Simulation summary

Compound, Space group, Theory, Formation energy from the elements [eV/atom], expt.
CdGaBiSe, P63mc, r²SCAN+rVV10, -0.34, -
In2RuO6, "P2/c, #13", r2SCAN meta-GGA, -1.35, -
SeO2, P42/mbc, r2SCAN meta-GGA, -0.70, formation enthalpy = -225.4 kJ/mol (298 K)
Ag3ScZrTe5, "Pnma, #62", r²SCAN+rVV10, -0.66, -
Bi4Te5, "P21/m, #11", r²SCAN+rVV10, -0.24, "Bi4Te5 (P-3m1): formation enthalpy = -149.2 kJ/mol, or -0.1718 eV/atom (powder, 298 K, EMF of concentration cells)"
Fe2OCl4, "P21/m, #11", r²SCAN+U+rVV10, -1.14, -
YPSe3, "P212121, #19", r²SCAN+rVV10, -1.10, -
zinc aluminum sulfide, "P1, #1", r2SCAN meta-GGA, -1.08, -
VCu2Bi, "Pmm2, #25", r²SCAN+rVV10, 0.02, -
ordered Cs2SbI0.5BrCl4.5, "P4/mmm, #123", HSEsol, -1.41, -
ReMn22B6, "Cm, #8", r2SCAN meta-GGA, -0.14, -
HfNbSi2, "P21/m, #11", r2SCAN meta-GGA, -0.72, -
germanium-III, -, r2SCAN meta-GGA, 0.18, -
Hf3S5, "I41/a, #88", r²SCAN+rVV10, -1.79, -
NdFeTe3, "Pnma, #62", HSE06+D3, -1.01, -
ZrW, "R-3m, #166", r2SCAN meta-GGA, 0.05, -
Ag5PO4, "P-1, #2", r²SCAN+rVV10, -0.99, -
Co3Au, "P63/mmc, #194", r2SCAN meta-GGA, 0.11, -
ordered Hf0.5Zr1.5C, "Cmmm, #65", r2SCAN meta-GGA, -0.71, -
LiSnAs, "R-3m, #166", r²SCAN+rVV10, -0.43, -
MgBe12C5N2, "R-3m, #166", r2SCAN meta-GGA, -0.51, -
CoSnF7, "P42/mmc, #131", r²SCAN+U+rVV10, -2.31, -
Ba3Zn3N4, Pnna, r2SCAN meta-GGA, -0.35, -
LiCo3C, "Pm-3m, #221", DFT (PBEsol), 0.04, -